Compound & Symmetry & observed & Method & Remark & Result \\
\hline
matteuccite (NaHSO4·H2O) & - & - & r²SCAN+rVV10 & - & magnetic moment 0.00 μB per atom \\
6H-BaTiO3 & - & BaTiO3 (P4mm): band gap = 3.2 eV & DD-r²SCANH with spin-orbit coupling & - & calculated bandgap energy 3.78 eV \\
Mn2FeF6 & P42/mnm & - & PBE+U & - & heat of formation -2.89 eV atom⁻¹ \\
CrTiO4 & Pmn21 & - & r2SCAN & the magnetic order is undecided & magnetic moment 0.33 μB per atom \\
RbAgMnF7 & P-31c & - & r²SCAN+U & - & maximum magnetic moment on an individual atom 2.51 Bohr magnetons; magnetic polarization J 0.00 T; ferromagnetic stabilization energy relative to the lowest competing magnetic order -24 meV per magnetic atom \\
Sr2BiO2(AsO4) & Cmc21 & - & r2SCAN & - & cell volume per atom 16.6 A^3/atom \\
GdAl2 & Fd-3m & bulk modulus = 78 GPa & r2SCAN & - & K0 82 GPa \\
ScCr2NbS6 & R-3 & - & r²SCAN+rVV10 & - & cell volume per atom 19.2 A^3/atom \\